Compound	Space group	experiment	Method	Remark	Result
AlNa<sub>3</sub>H<sub>6</sub>	Fm-3m, No. 225	AlNa3H6 (P21/c): volume = 10.59 Å³/atom (diffraction)	HSE	-	volume 11.5 Å³ per atom
OsNb4N3H2	P-6m2	-	r²SCAN	-	bulk modulus 313 GPa
Fe<sub>2</sub>CoO<sub>4</sub>	R3m, No. 160	Fe2CoO4 (Fd-3m): density = 5300 kg/m³ (literature input to plate model)	r2SCAN+U	-	density 5.21 g/cm³; energy above competing phases 15 meV/atom
MoCrKF<sub>7</sub>	P2<sub>1</sub>/m, No. 11	-	GGA-PBE	-	formation energy -2.51 eV per atom
Fe<sub>5</sub>CeP<sub>3</sub>	Cmcm, No. 63	-	GGA-PBE	-	formation energy -0.71 eV per atom
Hf<sub>3</sub>Cs<sub>4</sub>Se<sub>14</sub>	C2/c, No. 15	volume = 31.74 Å³/atom (153 K, diffraction)	r2SCAN+rVV10	-	volume 31.7 Å³ per atom
Co<sub>4</sub>MnPr	F-43m, No. 216	-	r²SCAN	4f moments left out	net magnetic moment 1.69 μB per atom
Pb2ScOsO6	C2/m	-	r²SCAN	-	volume 13.0 Å³ per atom
ZnPtLiNa	F-43m, No. 216	-	r²SCAN	-	volume 15.5 Å³ per atom
CsAgFeF6	C2/c	-	r²SCAN	-	density 4.43 g/cm³; energy above competing phases -1 meV/atom; cohesive energy 3.83 eV/atom
antifluorite Rb2O	Fm-3m	volume = 25.52 Å³/atom (diffraction)	r2SCAN+U+rVV10	-	volume 25.0 Å³ per atom
CsRu<sub>2</sub>O<sub>6</sub>H	Cc, No. 9	-	r²SCAN	-	density 5.31 g/cm³; energy above competing phases -14 meV/atom; cohesive energy 4.52 eV/atom
OsMn<sub>2</sub>NiO<sub>6</sub>	P1, No. 1	-	r2SCAN+U	-	largest atomic moment 3.95 μB; magnetisation 0.00 T; lead of parallel spins over the best other order -5.9 meV per magnetic atom
HgCa<sub>2</sub>As<sub>2</sub>	I4/mmm, No. 139	-	r²SCAN	-	volume 29.5 Å³ per atom
TcRuCa<sub>2</sub>O<sub>6</sub>	P2<sub>1</sub>/c, No. 14	-	r²SCAN	-	volume 11.4 Å³ per atom
CuK<sub>3</sub>O<sub>3</sub>	Cmcm, No. 63	-	r²SCAN	-	volume 18.9 Å³ per atom
GaCr(BO3)2	R-3	-	r2SCAN+U	-	largest atomic moment 2.48 μB; magnetisation 0.41 T; lead of parallel spins over the best other order 1 meV per magnetic atom
Ge<sub>5</sub>B<sub>2</sub>O<sub>13</sub>	C2, No. 5	-	GGA-PBE	-	formation energy -1.75 eV per atom
PdNa<sub>2</sub>H<sub>4</sub>	I4/mmm, No. 139	-	r²SCAN	-	density 2.87 g/cm³; energy above competing phases -20 meV/atom; cohesive energy 2.54 eV/atom
AuLu<sub>2</sub>KO<sub>4</sub>	P-3m1, No. 164	-	r²SCAN	-	formation energy -2.71 eV per atom
Ni<sub>2</sub>VNbB<sub>2</sub>	P2<sub>1</sub>/m, No. 11	-	r²SCAN	-	volume 10.2 Å³ per atom
Ta2CuSnAs4	I-42m	-	r²SCAN	-	density 7.10 g/cm³; energy above competing phases 538 meV/atom; cohesive energy 4.18 eV/atom; states at Fermi level 0.56 per eV per atom
Pb<sub>5</sub>O<sub>4</sub>S	P4/nmm, No. 129	-	r2SCAN+rVV10	-	share of O p in the valence edge 49 %
Ta<sub>2</sub>Ba<sub>4</sub>O<sub>9</sub>	P-3m1, No. 164	-	r²SCAN	-	formation energy -3.21 eV per atom
VSmO<sub>3</sub>	Pnma, No. 62	density = 7.03 g/cm³ (perovskite, from unit-cell volume)	GGA-PBE	-	density 7.09 g/cm³; energy above competing phases 4 meV/atom; states at Fermi level 0.35 per eV per atom
Gd<sub>6</sub>C<sub>2</sub>O<sub>5</sub>	C2/m, No. 12	-	GGA-PBE	-	density 8.01 g/cm³; energy above competing phases 42 meV/atom; cohesive energy 6.41 eV/atom; states at Fermi level 0.03 per eV per atom
GdNbN2	P63/mmc	-	r²SCAN	-	bulk modulus 240 GPa
Cu<sub>3</sub>PdBa<sub>2</sub>	P6/mmm, No. 191	-	r²SCAN	-	net magnetic moment 0.00 μB per atom
BiNaKAs	P2<sub>1</sub>/c, No. 14	-	r2SCAN+rVV10	-	shear modulus 8.3 GPa; Young's modulus 21.6 GPa
Al<sub>2</sub>NbTi<sub>3</sub>	P-3m1, No. 164	-	r²SCAN	-	bulk modulus 130 GPa
ZrBBi	P-3m1, No. 164	-	r2SCAN+rVV10	-	net magnetic moment 0.00 μB per atom
CrCuLa<sub>2</sub>O<sub>6</sub>	R-3, No. 148	-	r2SCAN+rVV10	-	formation energy -2.77 eV per atom